Simulation summary

Calculations on AgMg₂GaSe₄ (I4̄2m, tetragonal) with r2SCAN meta-GGA yield an electron effective mass m* of 0.17 m₀. As measured, unstrained BaAl2O4 (P63) has a refractive index of 1.683 (at 589 nm). Calculations on BaAl2O4 (P6322) (+1.5% uniaxial strain along [1-100]) with HSE06+BSE yield an index of refraction n at a wavelength of 589 nm accounting for electron-hole attraction of 1.792. With r2SCAN+SOC, we obtain for Y₆InSnC₂ (Fm3̄m, cubic) an average volume per atom of 23.5 Å³ per atom. With r2SCAN meta-GGA, we obtain for K₂CdTe₂ (Ibam, orthorhombic) (remark: without LO-TO splitting) a maximum zone-center phonon frequency (no LO-TO splitting) of 158 cm^-1. With HSE06 hybrid DFT, we obtain for BaCdSn (P6₃/mmc, hexagonal) a calculated band-gap energy of 0.00 eV. Calculations on Ca2Bi2AlBO8 (Cm) with DFT (PBEsol) yield an average volume per atom of 13.7 Å³ per atom. With BEEF-vdW, we obtain for Fe₃PdB₂ (Fmm2, orthorhombic) an average volume per atom of 10.0 Å³ per atom. Experimentally, unstrained AlN (wurtzite, P63mc) has a band gap of 6.2 eV (298 K). Calculations on wurtzite AlN (P63mc) (+0.75% shear strain between [0001] and [1-100]) with BLYP yield a calculated direct gap E_g,dir of 4.567 eV. With revM06, we obtain for ZnGeSe2 (P3m1) a calculated direct gap E_g,dir of 3.260 eV. Calculations on K2MgCdSb2 (P-4m2) with PET-OMAD-S (machine-learned potential) yield an average volume per atom of 30.9 Å³ per atom. Calculations on TiSn₂C₃ (P6₃mc, hexagonal) with HSE06 hybrid DFT yield a calculated band-gap energy of 1.73 eV. With DFT-LDA, we obtain for Zr₃Pt₃Ge₂C (I4̄m2, tetragonal) an average volume per atom of 18.0 Å³ per atom. Calculations on YZnIn₅ (P4/mmm, tetragonal) with optB88-vdW yield an average volume per atom of 25.0 Å³ per atom. With r2SCAN meta-GGA, we obtain for Au₂HgSiS₃Se (Cm, monoclinic) a ΔE_f of -0.27 eV/atom. Calculations on Cd₃Pt₄Hg (I4/mmm, tetragonal) with HSE06 hybrid DFT yield a lowest optical phonon frequency at Γ (imaginary shown as negative) of 70.31 cm^-1. With HSE06+D3(BJ), we obtain for Ca₂CdIBr₅ (Cm, monoclinic) a calculated band-gap energy of 3.75 eV. Calculations on B₂Al₂PSb₂As (C2, monoclinic) with r2SCAN meta-GGA (remark: without LO-TO splitting) yield a maximum zone-center phonon frequency (no LO-TO splitting) of 600 cm^-1. Calculations on Sr2Al3Sn (R-3m) with r2SCAN meta-GGA yield a phonon contribution to the basal-plane electrical resistivity at 300 K of 26.15 μΩ·cm, an e-ph resistivity at 300 K (I ∥ c) of 25.00 μΩ·cm, an electron-phonon mass enhancement parameter λ of 0.515 and a mean free path of electrons at 300 K of 7.366 nm. With r2SCAN meta-GGA, we obtain for Pt2Cu (I4/mmm) an electron-phonon resistivity at 300 K of 10.6 μΩ·cm. With SCAN, we obtain for Pd2In3 (P-3m1) (-2.4% biaxial strain in the (0001) plane, other dimensions held) a calculated band-gap energy of 0.00 eV. Calculations on MgSnZn3O5 (Imm2) with DFT (PBEsol) yield an average volume per atom of 13.1 Å³ per atom. In the lab, unstrained MoO3 (Pnma) shows an optical gap of 3.05 eV (direct edge, optical spectra). Calculations on beta′-MoO3 (P21/c) (+2.25% shear strain between [010] and [001]) with PBE0+SOC yield a calculated band-gap energy of 3.58 eV. With r2SCAN meta-GGA, we obtain for Au₂GeSb (R3̄m, rhombohedral) an average volume per atom of 21.1 Å³ per atom. With HSE06 hybrid DFT, we obtain for Fr₂NbOF₅ (I4mm, tetragonal) (ε = -4.5% along [100], all other strain components zero) a calculated band-gap energy of 6.20 eV. Experiment gives Hf2InC (211 MAX phase, P63/mmc) a resistivity of 55 μΩ cm (300 K). Experiment gives Hf2InC (P63/mmc) a resistivity of 20 μΩ cm (polycrystal, 295 K). Calculations on hafnium indium carbide (Hf₂InC) (R3̄m, rhombohedral) with r2SCAN meta-GGA yield a phonon contribution to the basal-plane electrical resistivity at 300 K of 9.158 μΩ·cm, an e-ph resistivity at 300 K (I ∥ c) of 44.28 μΩ·cm, an electron-phonon mass enhancement parameter λ of 0.192 and a mean free path of electrons at 300 K of 16.42 nm. Calculations on Ga₄N₃As (P3m1, trigonal) (uniaxial [11̄00] strain of +1.5%) with HSE06 hybrid DFT yield an average DOS within approximately ±0.2 eV of the Fermi level of 0.055 states/eV per atom, an energy relative to the unstrained structure of 2.057 meV atom⁻¹ and a uniaxial stress (tension positive) of 3.056 GPa. With RPA@r2SCAN, we obtain for YIn₂ScN₄ (Pm, monoclinic) a ΔE_f of -0.86 eV/atom. With DFT (PBEsol), we obtain for SrCa₃Sn₂O₈ (Pm, monoclinic) an average volume per atom of 13.3 Å³ per atom. Calculations on TaTi₃S₄Se₄ (P3m1, trigonal) (cell parameters taken from TaMo₃S₄Se₄) with r2SCAN+D3(BJ) (remark: without LO-TO splitting) yield a maximum zone-center phonon frequency (no LO-TO splitting) of 421 cm^-1. With r2SCAN+D3(BJ)-ATM, we obtain for Rb₂Cu₂SSe (Amm2, orthorhombic) an average volume per atom of 30.7 Å³ per atom. Calculations on C49 hafnium digermanide (biaxially strained by -4.5% in the (010) plane) with MACE-MPA-0 (machine-learned potential) yield an energy relative to the unstrained structure of 68.67 meV atom⁻¹ and a mean in-plane normal stress in the tension-positive convention of -15.13 GPa. Calculations on Sr₃PbSe₄ (Pmmm, orthorhombic) with HSE06 hybrid DFT yield an electron effective mass m* of 0.21 m₀.